cubic perovskite CsCdF3: theory against experiment

Bulk modulus: calculated: PET-OMat-S (machine-learned potential) 53.19 GPa; PET-MAD-S 1.6 (machine-learned potential) 62.13 GPa; PBE+U 53.73 GPa; r2SCAN+rVV10 69 GPa; PET-OMAD-S (machine-learned potential) 61.5 GPa; SevenNet-0 (machine-learned potential) 53.74 GPa; r2SCAN 65.3 GPa; PBE 53.11 GPa; PBEsol 64.03 GPa | lab: 63.31 GPa (cubic perovskite, 298 K, adiabatic, from single-crystal elastic constants, ultrasonic pulse)
Longitudinal speed of sound: calculated: r2SCAN 4.324 km/s; PBEsol 4.189 km/s; SevenNet-0 (machine-learned potential) 4.014 km/s; PET-MAD-S 1.6 (machine-learned potential) 4.174 km/s; PBE 3.992 km/s; PET-OMat-S (machine-learned potential) 4.007 km/s; PET-OMAD-S (machine-learned potential) 4.122 km/s; PBE+U 4.027 km/s | lab: 4.226 km/s (perovskite (cubic), 298 K, Hill average from single-crystal constants, ultrasonic pulse)
C12: calculated: PET-MAD-S 1.6 (machine-learned potential) 39.9 GPa; PBEsol 39.42 GPa; SevenNet-0 (machine-learned potential) 34.29 GPa; PBE 33.63 GPa; r2SCAN 39.41 GPa; PBE+U 33.58 GPa; PET-OMAD-S (machine-learned potential) 37.47 GPa; PET-OMat-S (machine-learned potential) 33.53 GPa | lab: 40.5 GPa (elastic wave velocities)
C44: calculated: r2SCAN 23.27 GPa; PET-MAD-S 1.6 (machine-learned potential) 23.05 GPa; SevenNet-0 (machine-learned potential) 20.08 GPa; PET-OMat-S (machine-learned potential) 20.6 GPa; PET-OMAD-S (machine-learned potential) 20.54 GPa; PBE 20.32 GPa; PBE+U 20.61 GPa; PBEsol 21.19 GPa | lab: 25 GPa (elastic wave velocities)